First-principles data

1. hexagonal In2 P2 Sr1 (space group P63/mmc, #194): r²SCAN+rVV10 calculated least direct gap 0.79 eV
2. monoclinic Be3 O5 Ti1 (space group P21, #4): r2SCAN meta-GGA calculated least direct gap 2.60 eV
3. Na3(CN2)(N3) (space group Pm-3m): HSE06 hybrid DFT calculated least direct gap 4.06 eV
4. monoclinic molybdenum(VI) oxide (space group Cm, #8): HSE06 hybrid DFT calculated least direct gap 3.83 eV; vs experiment: MoO3 (orthorhombic alpha-MoO3, Pnma): smallest direct gap 3.2 eV (nanostructure, diffuse reflectance spectroscopy)